DFT results

G0W0 from r²SCAN run on wurtzite GaN (P63mc) finished: calculated G₀W₀ gap = 3.57 eV; vs observed: band gap = 3.34 eV
r²SCAN+rVV10 run on CuSc5Se4 (I4/m, No. 87) finished: shear modulus = 52 GPa, modulus of elasticity in tension = 130 GPa
r²SCAN run on Sc3AsTe2 (R-3m, No. 166) finished: magnetic moment per atom = 0.00 μB/atom
HSE run on NaBa7Nb4V4O24 (Cm, No. 8) finished: E_f = -2.92 eV per atom
HSE run on Sc4Ga2O9 (P21/c, No. 14) finished: calculated bandgap = 5.50 eV
r²SCAN run on Pb2Ir2O7 (Fd-3m, No. 227) finished: magnetic moment per atom = 0.00 μB/atom
the study of a defect (r²SCAN, against HSE06's band edges, with one trapped carrier's self-interaction removed) run on Tm2S3 (P21/m, No. 11), zinc replacing thulium (Zn_Tm) finished: defect formation energy at mid-gap under the most favorable growth conditions = 0.84 eV
r²SCAN run on NbRhP (Pnma, No. 62), carbon in an interstitial position (C_i) finished: interstitial carbon binding energy = -2.59 eV, V(host + one C atom) − V(host) = 9.4 Å3, change in total magnetic moment of the cell on adding one C atom = 0.00 Bohr magnetons
r²SCAN run on HfZr (P-6m2) finished: crystal elongation from the Wulff construction = 1.06, flatness of the minimum-surface-energy crystal shape = 1, area fraction of the dominant facet family in the Wulff shape = 41 %, weighted surface energy of the Wulff shape = 1.91 J/m^2, formation energy of a 5 nm nanoparticle = 0.344 eV per atom, Wadell sphericity of the Wulff polyhedron = 0.97
r²SCAN run on Cu2GeS3 (Imm2, No. 44) finished: volume per atom = 18.3 Å^3/atom
r²SCAN run on Hf2AlGe3 (Amm2) finished: ρ = 9.44 g/cm^3, energy relative to the most stable decomposition products = -5 meV/atom, E_coh = 5.17 eV per atom, total DOS at the Fermi energy = 0.23 per eV per atom
r²SCAN run on ScAlO3 perovskite (Pnma, No. 62) finished: crystal elongation from the Wulff construction = 1.028, flatness of the minimum-surface-energy crystal shape = 1.1, weighted surface energy of the Wulff shape = 1.77 J/m^2, formation energy of a 5 nm nanoparticle = -3.438 eV per atom, Wadell sphericity of the Wulff polyhedron = 0.94
r²SCAN+rVV10 run on Zn3PI2Br (Pm, No. 6) finished: E_f = -0.60 eV per atom
r²SCAN+rVV10 run on Zr2Ag (I4/mmm, No. 139) finished: compression modulus = 111 GPa
r²SCAN run on LiBi9Si6O26 (P3, No. 143) finished: ρ = 7.13 g/cm^3, energy relative to the most stable decomposition products = 45 meV/atom, E_coh = 5.04 eV per atom
r²SCAN run on NbIr (Pmma), (001) surface finished: surface energy = 2.47 J/m^2
r²SCAN run on NiAs-type ZrTe (P63/mmc), (10-12) surface finished: surface energy = 0.76 J/m^2
r²SCAN+rVV10 run on BiIn2Te4 (I4/m, No. 87) finished: volume per atom = 35.8 Å^3/atom
r²SCAN run on Sc15IrC8 (P3m1, No. 156) (remark: the magnetic order is undecided) finished: maximum on-site magnetic moment = 0.11 Bohr magnetons, saturation magnetization = 0.01 T, magnitude of the spin polarisation P at the Fermi energy = 50 %
RPBE run on Mg2Au5Al (Pbam, No. 55) finished: E_ad of H using RPBE = 0.28 eV
r²SCAN run on half-Heusler NiZnSb, carbon in an interstitial position (C_i) (remark: sensitive to the k-mesh) finished: interstitial carbon binding energy = -3.76 eV
HSE run on La3ScO6 (R-3, No. 148) finished: calculated bandgap = 5.67 eV
r²SCAN run on Mn9Co4Ga11 (C2/m, No. 12) finished: shear modulus = 48 GPa, modulus of elasticity in tension = 126 GPa
r²SCAN+rVV10 run on wurtzite CdSe (P63mc, No. 186), neutral selenium-site vacancy (V_Se), Se-rich conditions finished: E_form = 2.98 eV